DFT results

At the LAK level, AuSbSSe [R3m] (at 4 GPa) shows a computed VBM–CBM gap of 0.85 eV. Experimentally, MgGeO3 (Pbca) has an optical gap of 5.68 eV (polycrystal, 295 K, diffuse reflectance). At the PBE0@PBE level, MgGeO3 [R32] shows a computed VBM–CBM gap of 5.54 eV. According to r2SCAN, NiCuIn [P3m1] (at 10 GPa) has a computed VBM–CBM gap of 0.00 eV. According to r2SCAN, Mo$_{3}$WNb [Fmm2] (+1% biaxial strain in the (001) plane) has a computed VBM–CBM gap of 0.00 eV. When AlGa2N3 (alloy, P63mc) is measured, the band gap is 4.09 eV (film, photoluminescence peak). At the HSE06@PBE level, AlGa$_{2}$N$_{3}$ [P3m1] shows a computed VBM–CBM gap of 3.99 eV. At the PBE level, antifluorite Li$_{2}$Te shows a computed VBM–CBM gap of 2.51 eV. At the LDA level, Fe$_{2}$SiO$_{4}$ [I$\bar{4}$2m] (remark: not the ground state) shows a computed VBM–CBM gap of 0.00 eV. In experiments on CoSbS (Pbca), the optical gap is 0.62 eV (roughly, below 200 K, by extrapolating the optical absorption edge, on a single crystal). At the PBE0 level, CoSbS [P2$_{1}$3] (-2.4% biaxial strain in the (001) plane) shows a computed VBM–CBM gap of 1.90 eV.